Calculated properties

LDA gives hexagonal LiBaAs (lithium barium arsenide) [P-6m2] (at 0.5 GPa) a directionally averaged hole effective mass (harmonic mean) of 0.133 m₀. GGA-PBEsol gives rocksalt PbTe a directionally averaged hole effective mass (harmonic mean) of 0.100 m₀, a G_H of 27.32 GPa, a Young's modulus E in the Hill approximation of 68.18 GPa, an elastic stiffness c11 of 126.5 GPa and an elastic stiffness c12 of 4.31 GPa. Experimentally, it has a hole mass of 0.3 m_e (polycrystal, 1e+20 carriers per cm³, 298 K, p-type, free-carrier optical mass, tentative value, two valence bands probably occupied, infrared reflectivity), a shear modulus of 23.1 GPa, a Young's modulus of 58 GPa, a C11 of 107.95 GPa (altaite, 298 K) and a C12 of 7 GPa (single crystal, 300 K). GGA-PBE predicts that InGaAlP3 [P3m1] has a directionally averaged hole effective mass (harmonic mean) of 0.248 m₀. GGA-PBEsol gives Zn3STe2 [I-4m2] a directionally averaged hole effective mass (harmonic mean) of 0.210 m₀, a G_H of 26.37 GPa, a Young's modulus E in the Hill approximation of 68.63 GPa, an elastic stiffness c11 of 100.8 GPa and an elastic stiffness c12 of 27.58 GPa. GGA-PBE gives w-AlN (uniaxially strained by +3% along [11-20], zero transverse strain) a directionally averaged hole effective mass (harmonic mean) of 0.639 m₀, an energy relative to the unstrained structure of 10.52 meV atom⁻¹ and a uniaxial tensile stress (negative in compression) of 10.48 GPa. GGA-PBE gives cubic Rb2Se (remark: doubtful) a directionally averaged hole effective mass (harmonic mean) of 2.613 m₀. GGA-PBEsol gives rocksalt SrS (uniaxially strained by +1% along [001], zero transverse strain) a directionally averaged hole effective mass (harmonic mean) of 0.505 m₀, an energy relative to the unstrained structure of 0.940 meV atom⁻¹ and a uniaxial tensile stress (negative in compression) of 1.153 GPa. GGA-PBEsol gives MgAl2O4 spinel a directionally averaged hole effective mass (harmonic mean) of 2.663 m₀.